With DFT (PBEsol), we obtain for C2 Si1 Ti1 (No. 160) ((0001) plane strained biaxially by -0.75%) a volume of 11.5 Å3/atom.
Calculations on Cu3 In1 (No. 164) (at p = 4 GPa) with DFT-LDA yield an average Fermi velocity of 8.585 10⁵ m/s.
With Stillinger-Weber (force field), we obtain for Cd1 Hg1 S1 Te1 (No. 156) ([11-20] axis strained uniaxially by -0.75%) a volume of 28.9 Å3/atom.
With SevenNet-0 (machine-learned potential), we obtain for LiBSiO4 (I-4) a volume of 9.7 Å3/atom. In experiments on LiBSiO4 (I-4), the volume is 9.29 Å³/atom (diffraction).
With DFT (PBE), we obtain for Heusler TaRu2Al (No. 225) a volume of 14.8 Å3/atom.
Calculations on Eu2PtAu (Fm-3m) (+2.4% biaxial strain in the (001) plane) with SevenNet-l3i5 (machine-learned potential) yield a volume of 25.7 Å3/atom.
Calculations on Fe1 Pt1 (No. 221) (constrained to the MnFe lattice) with PET-OMat-S (machine-learned potential) yield a C11 of 345.2 GPa, a C12 of 639.3 GPa and a C44 of 330.2 GPa.
With DFT (PBE), we obtain for Li2 O8 Pd3 S1 (No. 166) an average DOS within approximately ±0.4 eV of the Fermi level of 0.420 states/eV per atom.
Calculations on NbMo (Cmmm) (-1.5% biaxial strain in the (100) plane) with r2SCAN meta-GGA yield an average DOS within approximately ±0.2 eV of the Fermi level of 0.604 states/eV per atom, an average Fermi velocity of 7.840 10⁵ m/s, a total energy per atom referenced to zero strain of 10.88 meV per atom and an average in-plane stress (tensile positive) of -6.691 GPa.
With r2SCAN meta-GGA, we obtain for N1 V1 (No. 194) an average DOS within approximately ±0.2 eV of the Fermi level of 0.333 states/eV per atom and an average Fermi velocity of 2.802 10⁵ m/s.
With DFT (PBEsol), we obtain for Ti3Ag (Pm-3m) (+2% biaxial strain in the (001) plane) an average DOS within approximately ±0.2 eV of the Fermi level of 1.880 states/eV per atom and an average Fermi velocity of 1.540 10⁵ m/s.
Calculations on Bi1 Cl2 N2 Sb1 (No. 65) with RPBE yield a volume of 21.1 Å3/atom.
Calculations on In1 S2 Se2 Ta1 (No. 6) (+1% biaxial strain in (100), no Poisson relaxation) with PBE0 yield a calculated energy band gap of 1.40 eV.
With DFT (PBE), we obtain for Fe3NiSi (P213) a magnetic moment per atom of 1.38 μB per atom.
With DFT (PBEsol), we obtain for C5 Ta1 Zr4 (No. 139) ([100] axis strained uniaxially by +0.8%) a volume of 12.4 Å3/atom.
With DFT (PBEsol), we obtain for an ultrathin sheet of ordered W0.5Mo0.5Te2 (biaxial strain ε∥ = +2.4%) an average nearest-neighbor distance of 2.718 Å, a vertical distance between the top and bottom atoms of 3.547 Å, a smallest first-neighbour distance of tungsten of 2.719 Å and a longest W–neighbour distance in the first coordination sphere of 2.722 Å.
Calculations on As2 Ga3 In1 Sb2 (No. 6) (shear strain of +1.12% between the [001] and [010] directions) with DFT (PBE) yield a total energy per atom referenced to zero strain of 0.336 meV per atom and a shear component of the stress tensor of 0.339 GPa.
With DFT (PBE), we obtain for As1 Cd1 Ge1 N1 (No. 156) a volume of 20.2 Å3/atom.
With DFT (PBEsol), we obtain for Al1 O3 Sc1 (No. 8) ((100) plane strained biaxially by -0.75%) a lattice parameter a of 12.62 Å, a b of 3.086 Å, a cell parameter along the c axis of 5.869 Å, a crystallographic density Dx of 3.605 g cm⁻³, an average nearest-neighbor distance of 1.863 Å and a smallest first-neighbour distance of aluminum of 1.798 Å. When unstrained Al1 O3 Sc1 (perovskite, Pnma) is measured, the density is 4.28 g/cm³.
With DFT (PBEsol), we obtain for Ge3 Se3 Sn2 Te2 (No. 160) a lattice parameter a of 4.127 Å, a cell parameter along the c axis of 51.65 Å, a crystallographic density Dx of 6.196 g cm⁻³, an average nearest-neighbor distance of 2.822 Å, a smallest first-neighbour distance of tin of 2.848 Å and a longest Sn–neighbour distance in the first coordination sphere of 3.110 Å.
Calculations on Al1 As2 Ga3 N2 (No. 35) (+1% biaxial strain in (001), no Poisson relaxation) with DFT (PBEsol) yield an average DOS within approximately ±0.2 eV of the Fermi level of 0.128 states/eV per atom, a total energy per atom referenced to zero strain of 2.209 meV per atom and an average in-plane stress (tensile positive) of 2.269 GPa.
With DFT-LDA, we obtain for α-Al2O3 (R-3c) (-1.2% biaxial strain in the (0001) plane) (remark: doubtful) a hole eff. mass (directional harmonic avg.) of 1.273 m_e.
Calculations on Hf1 O6 Pb2 Ti1 (No. 99) with MACE-MPA-0 (machine-learned potential) (remark: without LO-TO splitting) yield a highest optical phonon frequency at Γ of 776 1/cm.
With RPBE, we obtain for ordered Ga0.5Al0.5Bi (No. 115) ([001] axis strained uniaxially by +2%) a volume of 34.7 Å3/atom.